DFT-r2SCAN predicts that CoNi2 [I4/mmm] has a volume per atom of 10.6 Å³/atom.
SCAN+rVV10 gives Ti2Co [I4/mcm] a volume per atom of 14.5 Å³/atom. Measurements on Ti2Co (Fd-3m) find a volume of 12.70 Å³/atom (diffraction).
DFT-HSE06 predicts that strontium zinc oxide [No. 63] has a volume per atom of 13.8 Å³/atom. Measurements on SrZnO2 (Pnma) find a volume of 13.90 Å³/atom (diffraction).
DFT-r2SCAN gives C1 Ge1 Si2 [No. 42] a volume per atom of 16.4 Å³/atom.
DFT-PBEsol gives Cd1 Cl3 Li1 [No. 221] a volume per atom of 26.8 Å³/atom.
MACE-MPA-0 (machine-learned potential) gives Ge1 Si1 [No. 146] a volume per atom of 19.9 Å³/atom.
rVV10 gives Nb3 O8 W1 [No. 160] a volume per atom of 12.4 Å³/atom.
PET-OMat-S+D3(BJ) (machine-learned potential) predicts that GaAl2N3 [I-4m2] (-3% uniaxial strain along [001]) has a volume per atom of 10.7 Å³/atom.
DFT-PBEsol predicts that MgZn2O3 [P-3m1] has a volume per atom of 9.6 Å³/atom.
DFT (LDA) predicts that Sc2 Y1 [No. 191] has a volume per atom of 24.7 Å³/atom.
CHGNet 0.3.0 (machine-learned potential) predicts that Pb2MgSnTe4 [R3m] (+2% biaxial strain in the (11-20) plane) has a volume per atom of 33.3 Å³/atom.
DFT-HSE06 predicts that Al1 B4 Zr1 [No. 51] (superlattice, 2/2 stacking) has a volume per atom of 9.3 Å³/atom.
DFT-r2SCAN gives 4H-SiC [P63mc] (-0.5% biaxial strain in the (10-10) plane) a volume per atom of 10.2 Å³/atom. When unstrained SiC (24-layer polytype, R3m) is measured, the volume is 10.37 Å³/atom (diffraction).
vdW-DF3-opt1 predicts that Bi1 Cs2 P1 Sr2 [No. 99] has a volume per atom of 42.1 Å³/atom.
DFT-PBEsol predicts that half-Heusler lithium zinc phosphide (biaxially strained by -2% in the (111) plane) has a volume per atom of 14.7 Å³/atom. Measurements on unstrained LiZnP (F-43m) find a volume of 16.08 Å³/atom (diffraction).
DFT-PBEsol gives body-centered cubic niobium a volume per atom of 17.5 Å³/atom. In experiments on it, the volume is 17.98 Å³/atom (diffraction).
DFT-PBEsol predicts that HZO [No. 59] has a volume per atom of 11.0 Å³/atom.
rSCAN predicts that bcc vanadium has a volume per atom of 13.2 Å³/atom. When V (Im-3m) is measured, the volume is 13.94 Å³/atom (diffraction).
DFT-PBEsol gives Co3 Ni1 Si8 [No. 221] (biaxially strained by +3% in the (110) plane) a volume per atom of 13.0 Å³/atom.
DFT-r2SCAN gives NbAlCo4 [F-43m] a volume per atom of 11.9 Å³/atom.
HSEsol predicts that corundum-type vanadium(III) oxide (biaxially strained by -2.4% in the (10-10) plane) has a volume per atom of 9.6 Å³/atom. As measured, unstrained V2O3 (R-3c) has a volume of 9.88 Å³/atom (diffraction).
DFT-r2SCAN gives ReAlGe [P4/nmm] a volume per atom of 14.3 Å³/atom.
DFT-HSE06 gives Ir2 Ti1 Y1 [No. 123] a volume per atom of 17.1 Å³/atom.
HISS gives CaRhN [P42/mmc] a volume per atom of 16.2 Å³/atom.
DFT-HSE06 predicts that As1 Ga2 In2 N3 [No. 8] has a volume per atom of 16.0 Å³/atom.
r2SCAN+D3(BJ) gives Pt2 Si2 Ti1 Zr1 [No. 115] (biaxially strained by -1.6% in the (100) plane) a volume per atom of 17.4 Å³/atom.
r2SCAN+rVV10 predicts that As2 Ge1 Sn1 Te4 Ti4 [No. 121] has a volume per atom of 20.3 Å³/atom.
HISS predicts that As1 Ga2 N1 [No. 156] (biaxially strained by -0.5% in the (0001) plane) has a volume per atom of 16.2 Å³/atom.
TM gives Ag2 Cu3 Ta1 [No. 99] a volume per atom of 14.2 Å³/atom.
DFT-PBEsol predicts that Al1 N6 Sc2 Y3 [No. 123] has a volume per atom of 12.5 Å³/atom.
rVV10 gives Ge2 S5 Te1 Zr1 [No. 8] a volume per atom of 23.9 Å³/atom.
DFT-r2SCAN predicts that indium(I) sulfide [No. 164] has a volume per atom of 25.5 Å³/atom.